formula, space group, case, theory, remark, highest phonon wavenumber at q = 0 (without LO–TO splitting) [cm⁻¹], experiment
monoclinic O6 Se2 Ti1, P21/c, (100) plane strained biaxially by -3%, SevenNet-0 (machine-learned potential), without LO-TO splitting, 855, -
hexagonal Pb1 S2 Sb1, P63/mmc, -, PET-OMAD-S (machine-learned potential), without LO-TO splitting, 321, -
orthorhombic ordered Ta0.5Nb0.5N, Imm2, -, GGA-PBE, without LO-TO splitting, 577, -
TiW, Cmmm, -2% biaxial strain in the (001) plane, MACE-MPA-0 (machine-learned potential), without LO-TO splitting, 239, -
tetragonal Al2 Mn1 Pb2 Re1, P-4m2, -, PET-OMat-S (machine-learned potential), without LO-TO splitting, 302, -
MgZnO2, R-3m, "-2.25% uniaxial strain along [0001], other dimensions held", GGA-PBEsol, without LO-TO splitting, 550, -
rhombohedral In1 P2 Tl1, R3m, -, r²SCAN, without LO-TO splitting, 317, -
orthorhombic Ir1 O4 Ti1, Cmmm, "+2% strain along [001], no Poisson relaxation", MACE-MPA-0 (machine-learned potential), without LO-TO splitting, 653, -
trigonal Au2 Li1, P-3m1, (0001) plane strained biaxially by +2.4%, GGA-PBEsol, without LO-TO splitting, 402, -
Pt2Co3Ni3, P4mm, -, SevenNet-l3i5 (machine-learned potential), without LO-TO splitting, 270, -
hcp Ru, P63/mmc, "+1% biaxial strain in the (0001) plane, other dimensions held", PET-OMat-S (machine-learned potential), without LO-TO splitting, 237, -
hexagonal ordered NbAs0.5P0.5, P-6m2, -, MACE-MPA-0 (machine-learned potential), without LO-TO splitting, 270, -
Ga7PAs6, R3, -, GFN1-xTB (tight binding), without LO-TO splitting, 303, -
cubic SrTiO3, -, under uniaxial strain of +1% in the [110] direction, GGA-PBEsol, without LO-TO splitting, 534, "unstrained SrTiO3 (cubic perovskite, Pm-3m): highest zone-centre phonon = 546.1 cm⁻¹ (single crystal, 300 K, FTIR reflectivity)"
trigonal ordered Si0.5Ge0.5, P3m1, -, rVV10, without LO-TO splitting, 459, "Si0.5Ge0.5 (diamond-type random alloy, Fd-3m): highest zone-centre phonon = 490 cm⁻¹ (film, 300 K, Raman scattering)"
tetragonal Ge1 Si3 Sn2, I-4m2, -, GFN1-xTB (tight binding), without LO-TO splitting, 370, -
tetragonal ordered Mg0.5Zn0.5I2, I41/amd, -, PET-MAD-S 1.6 (machine-learned potential), without LO-TO splitting, 119, -
Mo1 Te2, -, free-standing 2D crystal, DFT-LDA, without LO-TO splitting, 296, -
rhombohedral C2 Si1 Ti1, R3m, (0001) plane strained biaxially by -1%, r²SCAN, without LO-TO splitting, 775, -
HfSiC2, P63mc, -, PET-OMAD-S (machine-learned potential), without LO-TO splitting, 827, -
cubic Al1 Cu1 Pt1, F-43m, -, DFT-LDA, without LO-TO splitting, 282, -
tetragonal Cl2 Cu1 K1, P4/mmm, in the AgCuCl2 lattice, GGA-PBE, without LO-TO splitting, 364, -
WZ GaAs, -, -, GGA-PBE, without LO-TO splitting, 247, "GaAs (P63mc): highest zone-centre phonon = 267 cm⁻¹ (nanostructure, Raman scattering at room temperature)"
monoclinic ordered Mg0.25Cd0.25Zn0.5S, Pm, -, GGA-PBEsol, without LO-TO splitting, 373, -
L10 CoNi, P4/mmm, at 10 GPa, GGA-PBEsol, without LO-TO splitting, 309, -
trigonal As2 Ga1 N4 Sb5, P31m, in the In5GaN4As2 lattice, SevenNet-0 (machine-learned potential), without LO-TO splitting, 560, -
Ba2TiO4, I4/mmm, -, GGA-PBEsol, without LO-TO splitting, 510, -
rhombohedral Al1 Cu1, R-3m, under uniaxial strain of +1.2% in the [0001] direction, PET-OMat-S (machine-learned potential), without LO-TO splitting, 280, -
tetragonal Nb1 Ru2 Ti1, P4/mmm, -, r²SCAN, without LO-TO splitting, 304, -
trigonal Fe2 Mn1 Ni1, P3m1, -, MACE-MPA-0 (machine-learned potential), without LO-TO splitting, 234, -
cubic H3 K1 Mg1, Pm-3m, (001) plane strained biaxially by +0.75%, SevenNet-l3i5 (machine-learned potential), without LO-TO splitting, 932, -
orthorhombic O2 Si1, Imma, (100) plane strained biaxially by -0.8%, Tersoff (force field), without LO-TO splitting, 1254, "unstrained O2 Si1 (rutile (stishovite), P42/mnm): highest zone-centre phonon = 967 cm⁻¹ (Raman scattering)"